Calculated properties

compound & symmetry & case & functional & result & observed \\
\hline
SrAlBO4 & P63 & - & HSE06 & calculated direct band gap 6.17 eV; crystallographic density D_x 3.81 g cm⁻³; formation energy ΔE_cp relative to the most competing phases 57 meV atom⁻¹ & - \\
ThB4 & P4/mbm & - & PBE & formation energy -0.62 eV per atom & formation enthalpy = -218 kJ/mol, or -0.452 eV/atom \\
Li2Si2O5 & P2/c & - & r2SCAN & bulk modulus B 73 GPa & - \\
Co2RhS4 & Imma & - & r2SCAN & magnetization M 0.00 Bohr magnetons per atom & - \\
FeVO4 & Pnma & - & r2SCAN+U & largest atom-resolved magnetic moment 3.98 μB; spontaneous magnetization 0.00 T; energetic preference for ferromagnetism over the lowest-lying alternative ordering -30.8 meV per magnetic atom & FeVO4 (P-1): ordered moment = 4.51 μB (for Fe, the largest of three sites, along the ellipse's major axis, at 2 K, by neutron diffraction) \\
Rb2ScGaCl6 & Fm-3m & - & HSE06, on r2SCAN+rVV10's cells & dE_g/dP (HSE06) -277.3 meV per GPa & - \\
Cs2Ni(PO4)(OH) & Cc & - & r2SCAN+U & crystallographic density D_x 4.13 g cm⁻³; formation energy ΔE_cp relative to the most competing phases 53 meV atom⁻¹ & - \\
NaAg2PS4 & I-42m & - & HSE06 & calculated direct band gap 1.96 eV & - \\
Mo3Sb & Pm-3n & - & r2SCAN & volume 16.5 Å3/atom & - \\
CaReB4 & Cmmm & - & r2SCAN & formation energy -0.44 eV per atom & - \\
YWO4Cl & C2/m & - & HSE06 & calculated direct band gap 4.91 eV & - \\
Mn4Fe3Rh2 & P-3m1 & - & r2SCAN & magnetization M 0.33 Bohr magnetons per atom & - \\
Li3SiF7 & R3 & - & PBE & magnetization M 0.00 Bohr magnetons per atom & - \\
PtCd3Zn & P213 & - & r2SCAN+rVV10 & formation energy -0.28 eV per atom & - \\
KAuH3 & I4/mmm & start: HSE06 & derived from G0W0@HSE06 & G0W0 correction to the HSE06 band gap 0.80 eV & - \\
MgAlB4 & P6/mmm & - & PBE & calculated band gap E_g 0.00 eV & MgAlB4 (phase not stated): band gap = 0 eV (a metal, no gap) \\